[r2SCAN+U] orthorhombic Fe2MoO6 in Pbcn, #60: mean atomic volume = 12 Å^3/atom
[r2SCAN] orthorhombic LaPd2Ti4 in Pmmn, #59: mean atomic volume = 19 Å^3/atom
[r2SCAN+U] triclinic F4ORhV in P-1, #2: mean atomic volume = 12 Å^3/atom
[r2SCAN+U] orthorhombic Fe2NiO6Si in Pna21, #33: mean atomic volume = 10 Å^3/atom
[r2SCAN+U] orthorhombic nickel selenite in Pnma, #62: mean atomic volume = 11 Å^3/atom
[r2SCAN] Ba2Al2Te5 in Cmc21: mean atomic volume = 37 Å^3/atom
[r2SCAN+U] tephroite (manganese(II) orthosilicate): mean atomic volume = 12 Å^3/atom [measured: volume = 11.61 Å³/atom (diffraction)]
[r2SCAN] orthorhombic B2Ru3Ti in Amm2, #38, spin-paired calculation: mean atomic volume = 11 Å^3/atom
[r2SCAN+rVV10] trigonal Pt2Se4Te in P31m, #157: mean atomic volume = 22 Å^3/atom
[r2SCAN] tetragonal O4Ru2Sr in I4/mmm, #139: mean atomic volume = 15 Å^3/atom
[r2SCAN] tetragonal FeGaGe2 in I4/mmm, #139: mean atomic volume = 17 Å^3/atom
[r2SCAN] Ba4ZrIr2O12 in R-3m: mean atomic volume = 14 Å^3/atom
[r2SCAN+rVV10] rhombohedral AlC in R-3m, #166: mean atomic volume = 11 Å^3/atom
[r2SCAN+U] monoclinic NbNi2O5 in P2/c, #13: mean atomic volume = 11 Å^3/atom
[r2SCAN] Bi2O3 in Pnma, no spin: mean atomic volume = 18 Å^3/atom [measured: Bi2O3 (P-421c): volume = 16.88 Å³/atom (diffraction)]
[r2SCAN+rVV10] Be2(BO3)(NO3) in Ama2: mean atomic volume = 11 Å^3/atom
[r2SCAN] cubic K2Po4Rb2Zr in P23, #195: mean atomic volume = 48 Å^3/atom
[r2SCAN] tetragonal Be2Fe5Si in I4/mcm, #140: mean atomic volume = 11 Å^3/atom
[r2SCAN+rVV10] tetragonal GeSe4 in P-4, #81: mean atomic volume = 27 Å^3/atom
[r2SCAN+rVV10] orthorhombic HfO7Ta2 in Ima2, #46: mean atomic volume = 12 Å^3/atom
[HSE06] tetragonal ClCuO7Pb2Si2 in P4bm, #100: mean atomic volume = 15 Å^3/atom
[r2SCAN] TaV2C2 in P21/m: mean atomic volume = 11 Å^3/atom
[r2SCAN+U] CuFeHf2O6 in Pc: mean atomic volume = 12 Å^3/atom
[r2SCAN] orthorhombic O3ReSr in Pnma, #62: mean atomic volume = 12 Å^3/atom